First-principles data

Compound & Space group & System & Theory & Remark & Result & measured \\
\hline
InSbSSe$_2$ & P3m1, #156 & +1.5% shear, axes [11$\bar{2}$0] and [1$\bar{1}$00] & LDA & - & energy relative to the unstrained cell 0.484 meV/atom; shear stress 0.424 GPa & - \\
AuBiOTe & P4/nmm, #129 & - & MACE-MPA-0 (machine-learned potential) & without LO-TO splitting & top optical phonon 370 cm⁻¹ & - \\
VZn2Ga & P4/mmm & - & PET-OMat-S (machine-learned potential) & - & elastic constant C44 74.47 GPa; Poisson's ratio (Hill average) 0.259; longitudinal speed of sound in a polycrystal 5.207 km/s; transverse speed of sound in a polycrystal 2.971 km/s; elastic Debye temperature 405.8 K & - \\
Sb2Se & P4/nmm & - & HSE06+D3(BJ) & - & calculated band gap 0.00 eV & - \\
GeO & I4/m & - & r²SCAN+rVV10 & - & volume 17.0 Å³ per atom & - \\
YCuPdIn & F$\bar{4}$3m, #216 & constrained to the YPtPdIn lattice & HSE06 & - & calculated band gap 0.00 eV & - \\
CsBaP & P4/nmm, #129 & - & PET-OMat-S+D3(BJ) (machine-learned potential) & - & elastic constant C44 2.28 GPa; Poisson's ratio (Hill average) 0.351 & - \\
HfZr$_4$Zn$_3$ & P4/mmm, #123 & - & PBEsol & - & density of states within about 0.2 eV of the Fermi level 0.748 states/eV per atom; shear modulus (Hill average) 38.41 GPa; Young's modulus (Hill average) 103.3 GPa; elastic constant C11 158.2 GPa; elastic constant C12 65.44 GPa; elastic constant C13 106.3 GPa & - \\
VNiGa$_2$ & P4/mmm, #123 & - & LDA & - & volume 12.3 Å³ per atom & - \\
TaAu3 & P4/mmm & - & HISS & - & density of states within about 0.2 eV of the Fermi level 0.418 states/eV per atom; mean Fermi velocity 8.054 10⁵ m/s & - \\
HfTa$_3$Ti$_6$Ir$_2$ & R3m, #160 & - & MACE-MPA-0 (machine-learned potential) & - & transverse speed of sound in a polycrystal 2.203 km/s; elastic Debye temperature 285.4 K & - \\
CsKPdI$_3$Cl & Pm, #6 & - & r²SCAN & - & highest zone-centre vibration of the computed cell 262.4 cm⁻¹; energy of mixing from CsKPdCl4 and CsKPdI4 in the Pmmm structure 2.642 meV/atom & - \\
ordered Zr$_{0.5}$Ti$_{0.5}$Te$_2$ & P2/m, #10 & +1.8% shear, axes [010] and [100] & r²SCAN+D3(BJ) & - & lowest optical phonon at the zone centre (negative if imaginary) 75.50 cm⁻¹ & - \\
Zr$_2$CuPdAl$_2$ & C2/m, #12 & - & PBEsol & - & bulk modulus 139 GPa & - \\
stannite-type Cu$_2$CdGeTe$_4$ & - & ε_[001] = +0.8%, uniaxial & PBEsol & - & volume 28.0 Å³ per atom & - \\
Y$_2$TeH$_4$ & R$\bar{3}$m, #166 & - & HSEsol & - & volume 13.3 Å³ per atom & - \\
monogermane (GeH$_4$) & I$\bar{4}$3m, #217 & - & HSE06+BSE & - & binding energy of the lowest direct exciton 1.550 eV; energy of the lowest bright exciton 6.047 eV; refractive index at 589 nm with excitons 1.716 & - \\
ordered Ga$_{0.5}$Al$_{0.5}$N & Pmmn, #59 & +4.5% shear, axes [010] and [001] & PBEsol & - & lowest optical phonon at the zone centre (negative if imaginary) 151.9 cm⁻¹; mean lattice thermal conductivity at 300 K 14.87 W/(m K); mean lattice thermal conductivity at 300 K with a single isotope of each element 14.95 W/(m K) & - \\
CuMn$_2$InS$_4$ & I$\bar{4}$2m, #121 & constrained to the CuMn$_2$InSe$_4$ lattice & PBEsol & without LO-TO splitting & top optical phonon 258 cm⁻¹ & - \\
rock-salt CdS & Fm-3m & -1% biaxial strain in the (110) plane & HSE06 & - & volume 20.0 Å³ per atom & unstrained CdS (F-43m): volume 24.81 Å³/atom (diffraction) \\
NaO2Cl & C2/c & +0.5% uniaxial strain along [001] & r²SCAN & - & longest distance from Na to its first shell of neighbours 2.497 Å; mean transverse strain -0.134 % & - \\
SrLa$_2$AlN & P4/mmm, #123 & - & MACE-MPA-0 (machine-learned potential) & - & bulk modulus 58 GPa & - \\
VCo & Pm$\bar{3}$m, #221 & - & HSEsol & - & density of states within about 0.2 eV of the Fermi level 0.247 states/eV per atom; spin polarisation near the Fermi level 58.19 %; largest spin moment on one atom 1.809 μB & - \\
Cs$_2$Na$_2$OAt$_2$ & I4/mmm, #139 & - & r²SCAN+D3(BJ) & - & energy of formation -1.47 eV per atom & - \\